DFT results

FeCoPd6 (P4/mmm), at 7.5 GPa
functional: LDA
average DOS within approximately ±0.2 eV of the Fermi level: 1.400 states/eV per atom
degree of spin polarisation around E<sub>F</sub>: -58.58 %
largest local spin magnetic moment μ<sub>spin</sub>: 3.095 μB

HgCdSe<sub>2</sub> (No. 227)
functional: PET-OMAD-S (machine-learned potential)
ΔE relative to the P4/mmm configuration: 13.37 meV atom⁻¹

ScLaO<sub>2</sub>Se (No. 63), under uniaxial strain of +2.4% in the [100] direction
functional: mBJ
calculated lowest direct band-gap energy E<sub>dir</sub>: 2.916 eV

ZrHf<sub>3</sub>O<sub>8</sub> (No. 115), (110) biaxial strain, ε = -3%
functional: MACE-MPA-0 (machine-learned potential)
strain energy: 28.28 meV atom⁻¹
average in-plane stress (σ<sub>xx</sub> + σ<sub>yy</sub>)/2 (tensile > 0): -14.33 GPa

Zn<sub>2</sub>CaAs<sub>2</sub> (No. 129)
functional: r²SCAN
cell volume per atom: 20.4 Å^3/atom
experiment: Zn2CaAs2 (P-3m1): volume 21.03 Å³/atom (diffraction)

IrMnMoGe (No. 216)
functional: GGA-PBEsol
remark: doubtful
unit-cell edge length a: 6.024 angstrom
D<sub>calc</sub>: 12.63 g/cm3
average nearest-neighbour interatomic distance: 2.608 angstrom
shortest center-to-vertex distance in the Ir coordination polyhedron: 2.608 angstrom
distance from Ir to its farthest first-shell neighbor: 2.608 angstrom

Al<sub>2</sub>Zr<sub>5</sub>Ge<sub>3</sub> (No. 166)
functional: PET-OMat-S (machine-learned potential)
heat of formation: -0.44 eV per atom

1T-TaS2 (P-3m1)
functional: r²SCAN+D3(BJ)
elastic stiffness c13: 12.04 GPa
elastic stiffness c33: 51.33 GPa
elastic stiffness c44: 16.07 GPa
Hill-averaged Poisson ratio: 0.216

GaFe<sub>2</sub>Ti (No. 123)
functional: rVV10
MAE per unit volume (positive for easy-axis anisotropy): -0.034 MJ/m³
orbital magnetic moment of the most magnetic element: 0.025 μB
Hill-averaged Poisson ratio: 0.289
polycrystalline longitudinal elastic wave velocity v<sub>l</sub>: 6.282 km/s
isotropic aggregate V<sub>S</sub>: 3.419 km/s
θ<sub>D</sub> from elastic constants: 488.4 K

PbInPd<sub>4</sub>Mn<sub>2</sub> (No. 166)
functional: r²SCAN
D<sub>calc</sub>: 10.64 g/cm3
average nearest-neighbour interatomic distance: 2.737 angstrom
unit-cell edge length a: 4.545 angstrom
c-axis lattice parameter: 22.46 angstrom
average of the 8 shortest interatomic distances from the Pb site: 2.823 angstrom

AuRhV (No. 107), with the lattice vectors of NbRhAu
functional: revTPSS
calculated bandgap energy: 0.00 eV

KCNS (Pbcm), +2% uniaxial strain along [100]
functional: LDA
cell volume per atom: 18.7 Å^3/atom
experiment: unstrained KCNS (Pbcm): volume 20.93 Å³/atom (diffraction)

Cd<sub>5</sub>Se<sub>2</sub>Te<sub>3</sub> (No. 71)
functional: r²SCAN
average DOS within approximately ±0.2 eV of the Fermi level: 0.254 states/eV per atom

CrMo<sub>2</sub>HfN<sub>4</sub> (No. 156)
functional: MACE-MPA-0 (machine-learned potential)
min. optical phonon freq. at Γ (imag. as negative): 84.35 1/cm

La2YScO6 (P21/c), +1.6% biaxial strain in the (001) plane
functional: GGA-PBEsol
strain energy: 5.827 meV atom⁻¹
average in-plane stress (σ<sub>xx</sub> + σ<sub>yy</sub>)/2 (tensile > 0): 4.265 GPa

Co4PtNi (P-6m2)
functional: GGA-PBEsol
calculated bandgap energy: 0.00 eV

B2 YIn (No. 221)
functional: optB88-vdW
cell volume per atom: 26.5 Å^3/atom
experiment: volume 27.65 Å³/atom (diffraction)

Hg3Sn3Se4Te2 (C2/m)
functional: PBEsol+D3(BJ)
calculated bandgap energy: 0.00 eV

Cd<sub>5</sub>ZnBa<sub>5</sub> (No. 38), (001) in-plane biaxial strain of +2%, no out-of-plane cell relaxation
functional: HSE06
calculated bandgap energy: 0.00 eV

PbAu<sub>2</sub> (No. 225)
functional: BLYP
calculated bandgap energy: 0.00 eV
experiment: PbAu2 (Fd-3m): band gap 0 eV (a metal, no gap)

C<sub>2</sub>H<sub>18</sub>CdN<sub>2</sub>O<sub>12</sub>S<sub>2</sub> (No. 2), at 1 GPa
functional: LDA
remark: doubtful
harmonic average of the effective mass of holes over crystal directions: 4.292 mₑ

CoFe<sub>6</sub>Mn (No. 123), under uniaxial strain of +1.5% in the [001] direction
functional: SevenNet-l3i5 (machine-learned potential)
cell volume per atom: 11.5 Å^3/atom

Sr4Ga3Si (Pmm2)
functional: PET-MAD-S 1.6 (machine-learned potential)
remark: without LO-TO splitting
highest phonon wavenumber at q = 0 (without LO–TO splitting): 250 1/cm

Zn<sub>2</sub>Ag<sub>2</sub>Sr<sub>3</sub>P<sub>4</sub> (No. 164)
functional: vdW-DF-cx
average DOS within approximately ±0.4 eV of the Fermi level: 0.088 states/eV per atom

trinickel aluminide (No. 65)
functional: HSE06
cell volume per atom: 11.0 Å^3/atom

Ga<sub>2</sub>In<sub>2</sub>P<sub>3</sub>As (No. 160)
functional: HSE06
remark: doubtful: it includes the strain energy of another functional's geometry
heat of formation: -0.39 eV per atom

Lu<sub>4</sub>P<sub>3</sub>Bi (No. 221)
functional: MACE-MPA-0 (machine-learned potential)
min. optical phonon freq. at Γ (imag. as negative): 44.55 1/cm

In<sub>2</sub>Ni<sub>4</sub>Au<sub>3</sub> (No. 12), (001) biaxial strain, ε = -1%
functional: PET-OMAD-S (machine-learned potential)
strain energy: 2.103 meV atom⁻¹
average in-plane stress (σ<sub>xx</sub> + σ<sub>yy</sub>)/2 (tensile > 0): -2.354 GPa

Sn<sub>2</sub>CdPbTe<sub>4</sub> (No. 10)
functional: r²SCAN
calculated bandgap energy: 0.00 eV

AuCu3-type uranium trialuminide, under uniaxial strain of +2.25% in the [001] direction
functional: LDA
remark: not the ground state; doubtful
mean magnitude of the group velocity on the Fermi surface: 1.960 10⁵ m/s

inverse Heusler Fe2CoSi (F-43m)
functional: GGA-PBEsol
compression modulus: 247 GPa

IrCoTa<sub>2</sub>Si<sub>2</sub> (No. 115)
functional: mBJ
remark: doubtful
harmonic average of the effective mass of holes over crystal directions: 0.531 mₑ